Computed values

We ran r²SCAN+rVV10 on Cs2KCuCl6 [Fm-3m] and found that its energy separation to the next valence band of the same spin is 0.00 eV.
When La2Ru [C2/m] is calculated with r²SCAN+rVV10, the ρλ along the worst axis is 40.1 ×10⁻¹⁶ Ω m².
We ran r²SCAN shifted to the HSE06 gap on K4Pd(PO4)2 [C2/m] and found that its long-wavelength refractive index is 1.61, its ion-clamped dielectric constant is 2.60, its refractive index at 589 nm is 1.63, its long-wavelength birefringence is 0.169, its 589 nm birefringence is 0.194 and its Abbe's number is 38.
When Sr2Au5Ge3 [Ibam] is calculated with r²SCAN, the ⟨q_Bader⟩(Sr) is 1.47 e, the ⟨q_Bader⟩(Au) is -0.69 e and the ⟨q_Bader⟩(Ge) is 0.18 e.
We ran r²SCAN on NaIn(PO4)F [C2/c] and found that its E_hull is 0.0 meV/atom, its cohesion energy is 4.83 eV per atom and its density ρ is 4.16 g/cm³.
When beta-gallium monoselenide [P6_3/mmc] is calculated with HSE, the computed Eg^dir is 1.88 eV and the computed band gap including spin-orbit coupling is 1.86 eV. Experimentally, it has a smallest direct gap of 1.97 eV (powder, diffuse reflectance) and a band gap of 2.0 eV.
We ran r²SCAN on Sr2Ir4ZnGa3 [P-4m2] and found that its per-atom electron population of the occupied Ir(5d) states is 8.3, its centroid of the occupied Ir 5d PDOS (EF = 0) is -2.10 eV, its per-atom electron population of the occupied Zn(3d) states is 10, its centroid of the occupied Zn 3d PDOS (EF = 0) is -6.93 eV, its per-atom electron population of the occupied Ga(4s) states is 1.3 and its centroid of the occupied Ga 4s PDOS (EF = 0) is -6.82 eV.
When Ce2BiN [P4/nmm] is calculated with r²SCAN+rVV10, the ρλ along the worst axis is 425 ×10⁻¹⁶ Ω m² and the spin polarization of the current is -15 %.
We ran r²SCAN on Ca2Ir4ZnSi3 [P-4m2] and found that its reflectance at 450 nm is 55 %, its reflectance at 550 nm is 56 %, its reflectance at 633 nm is 55 % and its reflectance at 650 nm is 56 %.
We ran r²SCAN on LaNi4Zn2 [I4/mmm] and found that its absorption cross section per unit volume of a small sphere in water from 400 to 700 nm is 16 μm²/μm³ and its absorption cross section per unit volume of a small sphere in water from 700 to 1350 nm is 3.9 μm²/μm³.
When C4H16In2N2Sb2Se7 [C2/c] is calculated with r²SCAN+rVV10, the formation energy is -0.31 eV per atom.
We ran r²SCAN+U on LiCr2VO6 [R3] and found that its shortest V–O bond length is 1.78 Å, its shortest Li–O bond length is 1.91 Å and its shortest Cr–O bond length is 1.93 Å.
When MgCo2In5 [P4_2/m] is calculated with r²SCAN, the cobalt site moment is 0.60 μ_B.
When LaAg4In8 [I4/mmm] is calculated with r²SCAN, the ρλ along the worst axis is 19.1 ×10⁻¹⁶ Ω m².
When HfZnIn2 [P4/mmm] is calculated with r²SCAN, the elastic modulus c11 is 167 GPa, the elastic modulus c12 is 55.9 GPa, the elastic modulus c13 is 62.2 GPa, the elastic modulus c33 is 171 GPa, the elastic modulus c44 is 52.6 GPa and the elastic modulus c66 is 53.9 GPa.
We ran r²SCAN on Sc3Pd2CuAl3 [P-62m] and found that its bulk modulus B is 114 GPa.
When SrAu2Zn6 [P4/mmm] is calculated with r²SCAN, the ⟨q_Bader⟩(Sr) is 1.44 e, the ⟨q_Bader⟩(Au) is -0.99 e and the ⟨q_Bader⟩(Zn) is 0.09 e.
When W2FeB2 [Immm] is calculated with r²SCAN, the formation energy is -0.36 eV per atom.
We ran r²SCAN on TlAgHfS3 [P2_1/m] and found that its energy spacing of the two uppermost valence bands is 0.17 eV.
When Ni2Pt5Si [Pbam] is calculated with r²SCAN, the shortest Pt–Si bond length is 2.46 Å and the shortest Ni–Pt bond length is 2.58 Å.
When Ti2CrRu [P4/mmm] is calculated with r²SCAN, the Drude plasma energy ħΩ_p is 4.82 eV, the root-mean-square Fermi velocity is 3.93 ×10⁵ m/s, the ρ0 × λ is 9.68 ×10⁻¹⁶ Ω m², the ωp,min is 4.34 eV, the maximum plasma frequency is 5.04 eV and the electrical resistivity times electron mean free path (ρ·λ) for transport along the best axis is 8.63 ×10⁻¹⁶ Ω m².
We ran r²SCAN on MgAu2Zn [P4/mmm] and found that its ρλ along the worst axis is 9.83 ×10⁻¹⁶ Ω m².
When Mn2Au5 [C2/m] is calculated with r²SCAN, the Vzz(Mn) is -1.06 ×10²¹ V/m², the EFG asymmetry (Mn) is 0.59, the absolute value of eQV_zz/h at the manganese nucleus is 8.46 MHz and the highest pure quadrupole resonance frequency of manganese is 2.40 MHz.
We ran r²SCAN on NbGaGe [Cmcm] and found that its real relative permittivity (n² − k²) at 633 nm is 17 and its optical dielectric constant (imaginary part, 633 nm) is 22.